Computed values

Task: estimate the PET-OMAD-S (machine-learned potential) result for Cd$_{2}$SeTe$_{2}$Zn (#156) (+0.75% biaxial strain in the (0001) plane).
Answer: strain energy per atom 0.845 meV per atom and avg. in-plane stress (+ = tension) 0.597 GPa

Q: What does DFT-PBEsol give for Cr$_{3}$Ga (#223)?
A: The calculated electronic band gap is 0.0 eV.

Task: estimate the GFN1-xTB (tight binding) result for c-boron nitride.
Answer: G$_{H}$ 359.4 GPa, VRH Young's modulus 824.7 GPa, second-order elastic constant C$_{11}$ 752.0 GPa, second-order elastic constant C$_{12}$ 208.6 GPa and second-order elastic constant C$_{44}$ 433.4 GPa
When BN (F-43m) is measured, the shear modulus is 409 GPa (cubic, isotropic average), the Young's modulus is 860 GPa (cubic), the C11 is 820 GPa (cubic (c-BN)), the C12 is 190 GPa (cubic, 298 K) and the C44 is 480 GPa (cubic).

Task: estimate the DFT-PBEsol result for Pd4Se (P-421c).
Answer: atomic volume 15 Å³/atom

Q: What does DFT-PBEsol give for GeHfO$_{8}$Zr$_{2}$ (#6)?
A: The atomic volume is 19 Å³/atom.

Task: estimate the vdW-DF2 result for fluorite-type cobalt disilicide (#225) (+1.6% biaxial strain in the (001) plane, other dimensions held).
Answer: mean density of states in a window of roughly ±0.2 eV centred on E$_{F}$ 0.446 states/eV per atom, average Fermi velocity 6.277 10⁵ m/s, strain energy per atom 6.120 meV per atom and avg. in-plane stress (+ = tension) 4.157 GPa

Task: estimate the DFT-PBEsol result for C$_{2}$HfSi (#160).
Answer: formation enthalpy 0.0 eV atom⁻¹

Q: What does LAK give for AlB$_{3}$N$_{4}$ (#160) (at 4.5 GPa)?
A: The electron band mass is 0.48 m_e.

Q: What does DFT-PBE give for Ba$_{2}$HfO$_{6}$Ti (#25) (at 3 GPa)?
A: The lattice parameter along the a axis is 4.103 Å, the unit cell dimension b is 8.113 Å, the lattice parameter c is 4.158 Å, the density is 7.162 g/cm^3, the average nearest-neighbor distance is 2.141 Å and the Hf-site bond length averaged over the 6 nearest neighbours is 2.081 Å.

Q: What does optB88-vdW give for AlIr$_{4}$Mn$_{3}$ (#229)?
A: The atomic volume is 14 Å³/atom.

Task: estimate the mBJ result for Cu2FeSiTe4 (Fmm2).
Answer: total magnetic moment per atom 0.0 μ_B/atom

Q: What does optB88-vdW give for PtNi6 (R-3m) (no spin) (remark: doubtful: it includes the strain energy of another functional's geometry)?
A: The relative energy E$_{rel}$ (FM-initialized state taken as zero) is 55.32 meV per Ni atom.

Q: What does PET-MAD-S 1.6 (machine-learned potential) give for C$_{2}$SiV (#156)?
A: The atomic volume is 11 Å³/atom.

Q: What does DFT (LDA) give for PbSSnTe (#25) (+1% biaxial strain in the (001) plane)?
A: The atomic volume is 29 Å³/atom.

Q: What does MACE-MPA-0 (machine-learned potential) give for Cu2PtNiAl4 (P4/mmm) (remark: without LO-TO splitting)?
A: The top zone-centre optical mode is 333 1/cm.

Task: estimate the PBE+D3(BJ) result for SnCdTe2 (R3m) (+4.5% shear strain between [1-100] and [11-20]).
Answer: strain energy per atom 2.683 meV per atom and tangential stress 0.549 GPa

Task: estimate the PET-OMat-S (machine-learned potential) result for NbO$_{6}$Zr$_{2}$ (#139) (+3.6% biaxial strain in the (110) plane, other dimensions held).
Answer: strain energy per atom 49.13 meV per atom and avg. in-plane stress (+ = tension) 18.91 GPa

Task: estimate the SevenNet-0 (machine-learned potential) result for CoPt2NiSi4 (Pm).
Answer: G$_{H}$ 41.78 GPa, VRH Young's modulus 115.9 GPa, polycrystalline Poisson's ratio ν (Hill average) 0.387, v$_{L}$ (polycrystal) 4.921 km/s, aggregate shear-wave velocity V$_{S}$ 2.111 km/s and Debye temperature Θ$_{D}$ from the average sound velocity 296.6 K

Q: What does PET-OMat-S (machine-learned potential) give for cesium silver antimony chloride double perovskite (#225)?
A: The atomic volume is 32 Å³/atom.
In the lab, it shows a volume of 30.32 Å³/atom (213 K, diffraction).

Task: estimate the PBE0@PBE result for HfO$_{8}$Si$_{3}$ (#71) (on the lattice of GeSi3O8).
Answer: calculated electronic band gap 6.6 eV

Task: estimate the DFT-PBEsol result for CdZn6O7 (R3m).
Answer: formation enthalpy -1.4 eV atom⁻¹

Task: estimate the DFT-PBEsol result for Al$_{2}$InN$_{3}$ (#8) (+1% biaxial strain in the (010) plane).
Answer: strain energy per atom 2.515 meV per atom and avg. in-plane stress (+ = tension) 3.459 GPa

Task: estimate the DFT-r2SCAN result for AsGeNPb (#156) (remark: doubtful).
Answer: average Fermi velocity 10.40 10⁵ m/s

Q: What does PBE+U give for FeMg$_{2}$Ni$_{3}$O$_{8}$ (#166)?
A: The lattice parameter along the a axis is 5.951 Å and the lattice parameter c is 14.52 Å.

Q: What does MACE-MPA-0 (machine-learned potential) give for AlAs$_{2}$B (#187) (remark: doubtful: it includes the strain energy of another functional's geometry)?
A: The formation enthalpy is 0.2 eV atom⁻¹.

Task: estimate the PBE+D3(BJ) result for t-selenium (+1% uniaxial strain along [0001]).
Answer: lattice parameter along the a axis 4.018 Å, lattice parameter c 5.185 Å, density 5.426 g/cm^3, average nearest-neighbor distance 2.449 Å, minimum first-shell distance around Se 2.449 Å and longest Se–X distance (X = first-shell neighbor) 2.449 Å
In the lab, unstrained Se (gray hexagonal, P3121) shows a = 4.366, c = 4.954 Å. In the lab, unstrained Se (grey, P3121) shows a density of 4.82 g/cm³ (293 K).

Q: What does DFT-PBE give for B$_{3}$Cd$_{4}$O$_{10}$Sb (#8)?
A: The m$_{h}$* (harmonic average over directions) is 2.482 m_e.

Q: What does DFT-PBE give for AgGe$_{2}$Y$_{2}$ (#127) (+2% biaxial strain in the (100) plane) (remark: doubtful: the average over energy may be far from the value at the Fermi level itself, and can even change the other way)?
A: The mean density of states in a window of roughly ±0.2 eV centred on E$_{F}$ is 0.508 states/eV per atom.

Task: estimate the DFT-PBEsol result for zinc blende aluminum antimonide (-2.4% uniaxial strain along [110], other dimensions held).
Answer: minimum optical phonon frequency ω$_{min}$ at the Γ point (imaginary modes negative) 317.3 1/cm and mean high-frequency relative permittivity 11.67
Measurements on unstrained AlSb (zincblende, F-43m) find an electronic permittivity of 10.24 (from refractive index).

Q: What does DFT-PBEsol give for Hf$_{2}$O$_{8}$SiZr (#119) (+1.5% biaxial strain in the (001) plane)?
A: The electron band mass is 0.59 m_e.

Q: What does HSE06@PBE give for antipolar orthorhombic hafnium oxide (-1.6% biaxial strain in the (001) plane)?
A: The calculated electronic band gap is 5.9 eV.
Experiment gives unstrained HfO2 (phase not stated) a band gap of 5.68 eV (approximate value).

Task: estimate the PET-OMat-S+D3(BJ) (machine-learned potential) result for Ag3AsSe3 (R3c) (remark: doubtful: it relaxed to a cell whose proportions differ from the given one's by over 8%).
Answer: formation enthalpy 0.0 eV atom⁻¹
Experiment gives it a formation enthalpy of -102 kJ/mol (at 298 K, by electromotive force measurements).